- Mn2S3 (R-3c, rhombohedral): PBEsol+DMFT largest lasting magnetic moment of any d shell in the paramagnetic regime 3.030 μ_B, max. instantaneous d moment 3.349 μ_B
- Ba5As3 (P6_3/mcm, hexagonal), biaxial ε_∥ = +3%, (0001) plane: PBEsol density of states within about 0.4 eV of the Fermi energy 0.539 states/eV per atom, elastic strain energy 14.53 meV per atom, average in-plane normal stress (+ tensile, − compressive) 1.982 GPa
- Y2S2Te (Immm): HSE06 calculated band gap 2.64 eV
- ordered Ge1.5Si1.5N4 (R3, rhombohedral): evGW@r2SCAN calculated min. direct gap 5.696 eV
- V3NiS6 (R-3, rhombohedral): PET-OMat-S (machine-learned potential) E_form -0.81 eV atom⁻¹
- Cr3Ge (Fm-3m, cubic), biaxial ε_∥ = -0.5%, (111) plane: r2SCAN density of states within about 0.2 eV of the Fermi energy 0.626 states/eV per atom, Fermi velocity averaged over the Fermi surface 2.395 10⁵ m/s, spin polarization ratio near the Fermi energy -98.36 %, maximum site-projected spin moment 2.813 μ_B, m_L (most magnetic element) -0.003 μ_B, elastic strain energy 0.473 meV per atom
- TiAl6 (C2/m): HSE06 calculated band gap 0.00 eV
- Nb6V (R-3): PET-OMAD-S (machine-learned potential) volume 16.9 Å³/atom
- In2Au4SbBi (Cccm, orthorhombic): PET-MAD-S 1.6 (machine-learned potential) highest zone-center phonon frequency of the computed cell 145.6 cm⁻¹, energy difference ΔE with respect to the Fmmm ordered configuration 2.685 meV per atom
- CTe2 (P4_2/mnm, tetragonal): LDA (remark: doubtful) electron effective mass m* 0.75 m0
- open-framework Si (Si24) (Cmcm), +0.8% uniaxial strain along [001]: modified Tersoff (force field) volume 22.0 Å³/atom; vs experiment: unstrained Si (Fd-3m): volume = 20.02 Å³/atom (298 K, diffraction)
- Cs3LuF6 (Fm-3m, cubic), keeping the Cs3ScF6 lattice: HSE06 calculated band gap 7.66 eV
- LiLuNiPb (F-43m, cubic), biaxial ε_∥ = +1.5%, (001) plane: r2SCAN directionally averaged hole effective mass (harmonic mean) 0.210 m0, elastic strain energy 3.642 meV per atom, average in-plane normal stress (+ tensile, − compressive) 2.202 GPa
- IrCo4Al2 (R3m, rhombohedral): PBEsol E_form -0.10 eV atom⁻¹
- wurtzite MgTe (P6_3mc, hexagonal): M06 calculated band gap 4.11 eV; vs experiment: band gap = 3.49 eV (β, wurtzite, direct)
- NiPtAl2 (P4/mmm, tetragonal): r2SCAN volume 13.2 Å³/atom
- Pd2BiTe3 (P-3m1, trigonal): HISS volume 25.2 Å³/atom
- TiAg3 (Fm-3m): LDA calculated band gap 0.00 eV
- Rb2AgF5 (P4/mmm, tetragonal), uniaxial strain ε = -0.5% along [100]: PBEsol density of states within about 0.2 eV of the Fermi energy 0.654 states/eV per atom, elastic strain energy -0.010 meV per atom, uniaxial normal stress (compression negative) -0.144 GPa
- MnFe4Pt3Pd4 (Pmmm, orthorhombic), keeping the MnFe4Pt3Ni4 lattice: rMS-RPBEl density of states within about 0.4 eV of the Fermi energy 0.714 states/eV per atom, spin polarization ratio near the Fermi energy -39.00 %, maximum site-projected spin moment 3.684 μ_B
- BaMgF4 (Cmcm, orthorhombic), uniaxial strain ε = +2% along [010]: LDA calculated band gap 6.61 eV; vs experiment: unstrained BaMgF4 (Cmc21): optical gap = 9.5 eV (absorption onset from transmission and excitation spectra)
- MgBi2O6 (C2/m, monoclinic): r2SCAN (remark: doubtful) directionally averaged hole effective mass (harmonic mean) 0.649 m0
- Y4Hf3Si3O18 (Cm, monoclinic): r2SCAN0 calculated band gap 6.62 eV
- Fe5CoRh2 (I4/mmm), -2.25% biaxial strain in the (001) plane: PBEsol density of states within about 0.2 eV of the Fermi energy 0.749 states/eV per atom, spin polarization ratio near the Fermi energy -48.37 %, maximum site-projected spin moment 2.847 μ_B, elastic strain energy 11.10 meV per atom, average in-plane normal stress (+ tensile, − compressive) -5.905 GPa
- Cu2MnSiS3Se (Cm), on the lattice of Cu2CdSiS3Se: HSE06 magnetic moment 0.62 μB per atom
- Hf3Ru4Al (R-3m, rhombohedral): r2SCAN volume 16.0 Å³/atom
- SnGe2SeTe2 (Cm), -1.5% uniaxial strain along [010]: r2SCAN calculated band gap 0.35 eV
- SrCaCuN (Cmcm): HSE06 calculated band gap 0.00 eV
- CrV2Te4 (C2/m, monoclinic): PBEsol volume 21.1 Å³/atom
- Sr3Cu2Fe2O5Se2 (I4/mmm, tetragonal): LDA magnetic moment 0.52 μB per atom
- B6P3AsSb2 (P3m1, trigonal): PET-MAD-S 1.6 (machine-learned potential) volume 14.1 Å³/atom
- C12H12S4 (P2_1/c, monoclinic), under an applied pressure of 1 GPa: rVV10 lowest q = 0 optical phonon frequency ν_opt (minus sign if imaginary) 20.61 cm⁻¹